DFT results

When Ba2Cl6Mg (phase not stated) is measured, the refractive index is 1.726 (at 589 nm, greatest principal value).
Task: estimate the r²SCAN result for Ba$_{2}$Cl$_{6}$Mg (P$\bar{6}$2m).
Answer: mean electronic relative permittivity 3.259 and long-wavelength refractive index (mean over directions) 1.805

Task: estimate the Stillinger-Weber (force field) result for Hg2Zn3S2Se3 (R3m).
Answer: elastic constant C44 24.37 GPa, Poisson's ratio (Hill average) 0.327, longitudinal speed of sound in a polycrystal 4.053 km/s, transverse speed of sound in a polycrystal 2.055 km/s and elastic Debye temperature 238.9 K

Q: What does HSE06+D3 give for AgGaP$_{2}$SSe$_{5}$ (P1)?
A: The computed smallest direct gap is 1.809 eV.

Task: estimate the Stillinger-Weber (force field) result for CdZn5S4Se2 (P3m1) (+1.12% shear strain between [11-20] and [1-100]) (remark: without LO-TO splitting).
Answer: highest zone-center phonon 458 cm-1

Q: What does PBEsol give for GeIn$_{2}$MgN$_{4}$ (I$\bar{4}$2m) (-1.5% biaxial strain parallel to (100))?
A: The lowest optical phonon at the zone centre (negative if imaginary) is 138.9 cm⁻¹.

Q: What does AM05 give for InOSr$_{3}$ (Pm$\bar{3}$m) (-1% biaxial strain parallel to (001))?
A: The volume is 27.5 Å³/atom.

Task: estimate the HSE12s+SOC result for NaLa2TaO6 (P21/c) (-0.8% biaxial strain in the (010) plane).
Answer: computed smallest direct gap 6.156 eV, energy relative to the unstrained cell 0.955 meV/atom and mean in-plane stress, positive in tension -1.415 GPa

Q: What does PBEsol give for AgIrSc$_{2}$ (P4/mmm)?
A: The volume is 17.8 Å³/atom.

Task: estimate the r²SCAN result for Ag$_{2}$MgPd$_{3}$ (P$\bar{3}$m1).
Answer: formation energy -0.32 eV/atom

Q: What does EAM (force field) give for CoNi$_{7}$ (Fm$\bar{3}$m)?
A: The shear modulus (Hill average) is 82.61 GPa, the Young's modulus (Hill average) is 214.9 GPa, the elastic constant C11 is 241.4 GPa, the elastic constant C12 is 149.1 GPa, the elastic constant C44 is 121.9 GPa and the Poisson's ratio (Hill average) is 0.301.

Q: What does PBEsol give for AsBN$_{4}$Si (R3)?
A: The bulk modulus is 188 GPa.

Q: What does HSE06 give for Y10PN (P2/m) (+1% biaxial strain in the (001) plane)?
A: The volume is 29.8 Å³/atom.

Q: What does PBEsol give for F$_{2}$HfTe (R3m)?
A: The static dielectric constant is 17.7.

As measured, CuAlS2 (chalcopyrite, I-42d) at ambient pressure has a band gap of 3.5 eV (direct).
Q: What does AM05 give for CuAlS2 (P-4m2) (at 9 GPa)?
A: The computed smallest direct gap is 2.083 eV.

Q: What does r²SCAN give for YOs2P2 (I4/mmm)?
A: The computed band gap is 0.00 eV.

Experiment gives GaInO3 (P63/mmc) a = 3.31, c = 12.039 Å (diffraction).
Q: What does r²SCAN give for hexagonal GaInO$_{3}$?
A: The lattice constant a is 3.321 Å, the lattice constant c is 12.04 Å, the density is 6.713 g/cm³, the mean distance to the nearest neighbour is 1.988 Å, the shortest distance from Ga to its first shell of neighbours is 1.917 Å and the longest distance from Ga to its first shell of neighbours is 1.958 Å.